DFT results

| formula | space group | measured | theory | remark | result |
|---|---|---|---|---|---|
| NiCu2Hg | P4/mmm | - | PET-OMat-S (machine-learned potential) | - | formation enthalpy 0.13 eV/atom |
| NiSb2F12 | P-1 | - | mBJ | - | theoretical band gap Eg 5.25 eV |
| iron lead tantalum oxide (FePb₂TaO₆) | Fm3̄m | FePb2TaO6 (alloy, R3m): ordered moment 3.08 μB (for Fe, 10 K, neutron powder diffraction) | HSE06 | doubtful | largest atomic spin magnetic moment 4.243 μB |
| CoCs₂AsI | Ima2 | - | PET-OMat-S (machine-learned potential) | - | mean atomic volume 40.1 A^3/atom |